DFT results

According to AM05, Bi₂Fr₂Ga₂O [#12] has a computed band gap of 0.0 eV.

According to HSE06, Al₇As₅PSb [#160] (fixed Ga₇PAs₅Sb cell) has a computed band gap of 1.0 eV.

At the MS2 level, In5GaAs6 [P31m] (remark: doubtful: the gap is so narrow that the bands may be crossed or inverted) shows a computed band gap of 0.1 eV.

According to optB86b-vdW, Ag₂BeSe₃SnTe [#1] has a computed band gap of 0.4 eV.

At the HSE06 level, RbCaAt3 [P63/mmc] shows a computed band gap of 3.3 eV.

At the HSE06 level, Ge₂O₈SnZn₂ [#12] shows a computed band gap of 3.7 eV.

According to LDA (VWN), Ti3Zn2Si [P4/mmm] (on the lattice of Ti3Zn2Ga) has a computed band gap of 0.0 eV.

Experimentally, unstrained OsSi2 (Cmce) has a band gap of 1.4 eV (thermal activation of high-temperature resistivity). At the PBEsol level, osmium disilicide (OsSi₂) [#225] (fixed FeSi₂ cell) shows a computed band gap of 0.0 eV.

According to r²SCAN, LiTaN2 [I-42d] (on the lattice of LiVN2) has a computed band gap of 2.4 eV.

At the SCAN+rVV10 level, Ga₂Ni₂Pb [#164] shows a computed band gap of 0.0 eV.

According to r²SCAN, Na₃S₂SbSe₂ [#42] has a computed band gap of 1.9 eV.

At the HSE06 level, InNY₂ [#12] shows a computed band gap of 0.0 eV.